With mBJ, we obtain for Cd2Zn2SnGeO8 (space group Pmm2) (remark: doubtful) a hole effective mass mh* harmonically averaged over directions of 3.211 m0.

With MS2, we obtain for Ru2GeSi (space group P21) a calculated band gap of 0.29 eV. In the lab, RuSi0.5Ge0.5 (alloy, P213) shows a band gap of 0.2 eV (electrical transport).

With HSE06, we obtain for Gd2O3 (gadolinium(III) oxide) (space group Ia-3, #206) a calculated largest eigenvalue gap in the neighborhood of the Fermi level of 5.070 eV, a calculated energy separation between the highest filled and lowest empty states of 5.070 eV and a maximum spin magnetic moment on a single atom of 6.870 μ_B. Experimentally, it has a band gap of 5.2 eV.

With PBE, we obtain for the (11-20) surface of AgCuBr2 (space group P3m1) (4.2 Å film) a CBM depth below vacuum of 3.62 eV.

With vdW-DF-C09, we obtain for a neutral Te interstitial in NaSbTe2 (space group R-3m) (28-atom cell, from the pure elements) (remark: doubtful: it includes the strain energy of another functional's geometry) a formation energy E_f of 1.84 eV.

Calculations on ordered YSc0.5Ga0.5AlN3 (space group C2, #5) with optB88-vdW (remark: doubtful: it includes the strain energy of another functional's geometry) yield an alloy formation enthalpy from the Imm2 parent compounds YScAlN3 and YGaAlN3 of 7.218 meV/atom.

Calculations on the (001) face of NiAl (nickel monoaluminide) (space group P213, #198) (9.3 Å slab) with PBE yield a nearest-neighbor distance averaged over all atoms of 2.411 Å, a height difference between the highest and lowest nuclei in the film of 7.672 Å and a shortest interatomic distance d_min of 2.371 Å.

Calculations on a sheet of GeSSe (space group P2/m) (2 layers) with PBE+D3(BJ) yield a nearest-neighbor distance averaged over all atoms of 2.472 Å, a thickness between the outermost atoms of 8.952 Å and a mean layer spacing of 5.871 Å.

With SCAN, we obtain for tetragonal scheelite bismuth orthovanadate(001) (8.7 Å slab) a calculated lowest direct band-gap energy E_dir of 2.249 eV.

Calculations on Ge2 Ni1 Pt1(010) (space group Pmc21, #26) (6.1 Å slab) with PBE yield a calculated band gap of 0.00 eV.

Calculations on hexagonal InGaO3 with PBEsol yield a ΔEf of -1.79 eV per atom.

Calculations on ordered Sn0.125Si0.375Ge0.5 (space group P-43m, #215) with LDA yield a calculated band gap of 0.44 eV.

With MACE-MPA-0 (machine-learned potential), we obtain for ordered Ga0.5Al0.5N(100) (space group Pmn21, #31) (6.3 Å slab) a surface energy per unit area of 1.80 J m⁻².

With PBE, we obtain for ordered PbS0.4Se0.6(100) (space group I4/mmm, #139) (4.3 Å slab) an IP of 4.72 eV.

Calculations on chlorine-site sulfur (SCl) in Ba1 Cl1 P1 (space group Cc, #9) (doped with 12.5% sulfur, biaxially strained by -3% in the ordered crystal's own (001) plane) with PBEsol yield a maximum spin magnetic moment on a single atom of 0.119 μ_B.

Calculations on Nb5Se4 (space group I4/m) with LAK yield an average DOS within approximately ±0.4 eV of the Fermi level of 0.474 states/eV per atom.

With PBE, we obtain for the (100) face of KAlF4 (potassium aluminum tetrafluoride) (space group I-4m2, #119) (7.3 Å slab) a surface energy per unit area of 0.16 J m⁻².

With HSE06@PBE, we obtain for ordered Hf0.5Zr0.5O2(001) (space group P-421m, #113) (19.3 Å slab) a calculated lowest direct band-gap energy E_dir of 5.427 eV.

With PBEsol, we obtain for C54-titanium disilicide (remark: doubtful: it includes the strain energy of another functional's geometry) a ΔEf of -0.66 eV per atom. In experiments on it, the formation enthalpy is -170.9 kJ/mol (powder, high-temperature calorimetry).

Calculations on Ca substituting for K in K2ZrO3 (space group Pnma) (1 in 8) with SCAN yield a calculated largest eigenvalue gap in the neighborhood of the Fermi level of 3.490 eV and a calculated energy separation between the highest filled and lowest empty states of 0.000 eV.

With r2SCAN, we obtain for Ge1 Si1 W1(010) (space group Cm, #8) (4.6 Å slab) an average DOS within approximately ±0.2 eV of the Fermi level of 0.597 states/eV per atom.

Calculations on a neutral nitrogen monovacancy (VN) (next to 3 Mg and 1 Sn) in MgSnN2 (magnesium tin nitride) (space group R3m, #160) (28-atom host supercell, chemical potentials taken from the elemental phases) with MS2 yield a formation energy E_f of 0.90 eV.

With LDA, we obtain for ordered Sn0.5Si0.5C (space group P-4m2, #115) an aggregate shear-wave velocity VS of 4.753 km s⁻¹ and an elastic-constant Debye temperature TD of 671.3 K.

With PBE, we obtain for the (10-10) surface of B6N3AsP2 (space group P31m) (13.0 Å film) (remark: doubtful: it includes the strain energy of another functional's geometry) a surface energy per unit area of -0.47 J m⁻².